vdW-DF-cx predicts that Co2GaGe2 (space group P-3m1, no. 164) has an E_form of -0.27 eV/atom.

DFT (r2SCAN) predicts that Al2CO (aluminium monoxycarbide) (space group R-3m, no. 166) (under biaxial strain of +2.25% in the (10-10) plane) (remark: without LO-TO splitting) has an ω_max(Γ) of 754 cm^-1.

HISS gives Ba3Y (space group Cmmm, no. 65) a minimum optical phonon frequency ω_min at the Γ point (imaginary modes negative) of 20.96 cm^-1.

DFT (r2SCAN) predicts that CuMgRuSi (space group F-43m, no. 216) has a room-temperature resistivity of 15.2 μΩ·cm.

DFT (PBEsol) gives PRu2SiSr (space group I4mm, no. 107) (remark: without LO-TO splitting) an ω_max(Γ) of 387 cm^-1.

DFT (PBEsol) predicts that hexagonal germanium(IV) oxide has a bulk elastic modulus of 38 GPa. In the lab, it shows a bulk modulus of 39.1 GPa (quartz structure, isothermal, neutron diffraction compression).

rev-vdW-DF2 predicts that Ca2SnO4 (dicalcium stannate) (space group Imma, no. 74) has an average volume per atom of 15.2 Å3/atom. Measurements on Ca2SnO4 (Pbam) find a volume of 13.02 Å³/atom (diffraction).

hybrid DFT (HSE06) predicts that fluorite-type LaH2 (space group Fm-3m) has a calculated band gap of 0.00 eV. Measurements on LaH2 (Fm-3m) find a band gap of 0 eV (a metal, no gap).

DFT (r2SCAN) predicts that AlNbRh2 (space group Fm-3m, no. 225) (remark: without LO-TO splitting) has an ω_max(Γ) of 278 cm^-1.

DFT (PBEsol) gives CaPZn (space group C2/m, no. 12) (+1% uniaxial deformation along [010]) a minimum optical phonon frequency ω_min at the Γ point (imaginary modes negative) of 124.3 cm^-1.

DFT (r2SCAN) predicts that Cd2PbSeTe2 (space group Cm, no. 8) (+1.5% uniaxial deformation along [010]) has an average volume per atom of 36.5 Å3/atom.

DFT (PBEsol) predicts that AsF5ORb2 (space group I4mm, no. 107) (under biaxial strain of +1% in the (110) plane, other dimensions fixed) has a calculated direct band gap of 3.453 eV.

hybrid DFT (HSE06) predicts that Al3CuRu2 (space group P4/mmm, no. 123) has a bulk elastic modulus of 179 GPa.

DFT (PBEsol) gives CaO6Sc2Sn (space group R3, no. 146) (remark: without LO-TO splitting) an ω_max(Γ) of 646 cm^-1.

BLYP gives AgZn3Zr4 (space group P4/mmm, no. 123) a near-Fermi-level density of states (DOS, window half-width ≈ 0.2 eV) of 0.595 states/eV per atom.

DFT (PBEsol) predicts that Rh2TiZn (space group Fm-3m, no. 225) has an average volume per atom of 13.6 Å3/atom.

DFT (PBEsol) gives Cu2ZnSnSe4 (copper zinc tin selenide) (space group I-42m, no. 121) (-0.8% uniaxial deformation along [110]) a strain averaged over the two transverse directions of 0.262 %.

DFT (r2SCAN) predicts that CaNb2O6 (calcium metaniobate) (space group C2/m, no. 12) has an effective mass of electrons of 1.22 m_0.

DFT (PBEsol) gives HgPb2Te4Zn (space group C2/m, no. 12) (remark: without LO-TO splitting) an ω_max(Γ) of 122 cm^-1.

SCAN gives Zr6N (space group P-31m) an E_form of -0.60 eV/atom.

SG4 predicts that Cu2MgSc (space group P63/mmc, no. 194) has an E_form of -0.16 eV/atom.

DFT (r2SCAN) predicts that Al4As4BSb (space group I-4m2, no. 119) has an E_form of -0.28 eV/atom.

hybrid DFT (HSE06) predicts that Ga2MnNi3 (space group P-3m1, no. 164) (under biaxial strain of -1.5% in the (0001) plane) (remark: doubtful) has an average volume per atom of 12.2 Å3/atom.

GAM predicts that CaCu2GeTe4 (space group I-42m, no. 121) (under biaxial strain of -0.8% in the (100) plane) has an average volume per atom of 33.0 Å3/atom.

GAM gives BaSr (space group P-6m2) a near-Fermi-level density of states (DOS, window half-width ≈ 0.2 eV) of 1.567 states/eV per atom, an avg. Fermi velocity v_F of 2.247 10⁵ m/s, an unscreened plasma energy averaged over polarisation directions of 1.836 eV, a Drude plasma frequency for light polarized in the basal plane of 1.706 eV, a Drude plasma frequency for light polarized along c of 2.073 eV and a direction-averaged ρλ of 36.10 10⁻¹⁶ Ω m².

DFT (r2SCAN) predicts that As4SbY5 (space group Immm, no. 71) (fixed Sc5SbAs4 cell) has a minimum optical phonon frequency ω_min at the Γ point (imaginary modes negative) of 68.87 cm^-1.

TM predicts that Al2Mo3Si4 (space group C2, no. 5) has a near-Fermi-level density of states (DOS, window half-width ≈ 0.2 eV) of 0.491 states/eV per atom.

DFT-LDA predicts that TiRu3 (space group P63/mmc) has a near-Fermi-level density of states (DOS, window half-width ≈ 0.2 eV) of 1.161 states/eV per atom.

DFT (PBEsol) predicts that CMo2N2Ti (space group Cm, no. 8) has a near-Fermi-level density of states (DOS, window half-width ≈ 0.2 eV) of 0.189 states/eV per atom, a shear modulus (VRH average) of 244.7 GPa, a polycrystalline Young's modulus (Hill) of 594.9 GPa, an unscreened plasma energy averaged over polarisation directions of 2.223 eV, a direction-averaged ρλ of 33.76 10⁻¹⁶ Ω m² and a ν_H of 0.216.

DFT (PBEsol) predicts that Mg2PtPd (space group Cmmm) has an E_form of -0.77 eV/atom.

DFT (r2SCAN) gives Pt7Ni (space group Fm-3m) a lattice parameter a of 7.805 angstrom, a density of 19.90 g cm⁻³ and a mean NN distance of 2.759 angstrom.

DFT (r2SCAN) predicts that As2BiGa4P (space group I-4, no. 82) (under biaxial strain of +1.6% in the (110) plane) has a lattice parameter a of 5.801 angstrom, a cell parameter along the c axis of 11.73 angstrom, a density of 5.628 g cm⁻³, a mean NN distance of 2.470 angstrom, a min. Ga–1NN distance of 2.415 angstrom and a distance from Ga to its farthest first-shell neighbor of 2.693 angstrom.